First-principles data

With PBE, we obtain for monoclinic TiPdSi2 in P2_1/m a cell length a of 4.914 Å, a lattice parameter b of 3.544 Å, a cell parameter along the c axis of 6.981 Å, a crystal density of 5.761 g/cm3, an average nearest-neighbor distance of 2.439 Å and a β (conventional cell) of 93.69 degrees. Calculations on Cd3HgSSe3 in R3m with PET-OMat-S+D3(BJ) (machine-learned potential) yield a bulk modulus B0 of 51 GPa. With PBE, we obtain for the (100) surface of epsilon-Ti2N in P42/mnm (9.9 Å film) a specific surface energy of 2.78 J/m2. With PBE+D3(BJ), we obtain for a Vac_Se^0 center in hexagonal WNbS2Se2 in P-6m2 (24 atoms per supercell, pure elements as reference) a ΔEf of 2.39 eV. Calculations on the (001) surface of TiVSi4 in P2/c (8.1 Å film) with rev-vdW-DF2 yield a near-Fermi-level density of states (DOS, window half-width ≈ 0.2 eV) of 0.642 states/eV per atom. Calculations on a Vac_As^0 center (next to 3 La and 3 Sb) in hexagonal LaSb2As3 in P-6m2 (24 atoms/cell) with r²SCAN yield a near-Fermi-level density of states (DOS, window half-width ≈ 0.4 eV) of 0.419 states/eV per atom. With PBEsol, we obtain for the (001) surface of CoPdSi2 in P21 (4.6 Å film) a work function Φ of 4.79 eV. Calculations on rhombohedral Sb in R-3m with LDA yield a near-Fermi-level density of states (DOS, window half-width ≈ 0.4 eV) of 0.189 states/eV per atom. Calculations on a (101) slab of tetragonal HfGeO4 in I4_1/a (film 8.8 angstroms in thickness) with r²SCAN yield a theoretical band gap of 3.97 eV. With PBEsol, we obtain for a (11-20) slab of trigonal ordered Ga0.5Al0.5As in P3m1 (film 6.0 angstroms in thickness) an IP of 5.41 eV. Calculations on a (11-20) slab of rhombohedral ordered K0.5Na0.5I in R-3m (film 7.1 angstroms in thickness) with r²SCAN yield an IP of 5.51 eV. Calculations on hexagonal Sb2Ge3O9 in P6_3/m with r2SCAN+D3(BJ) yield a cell length a of 7.058 Å, a cell parameter along the c axis of 9.576 Å, a crystal density of 4.867 g/cm3, an average nearest-neighbor distance of 1.778 Å and a mean spacing of neighbouring layers of 4.788 Å. In the lab, it shows a = 7.082, c = 9.562 Å (diffraction).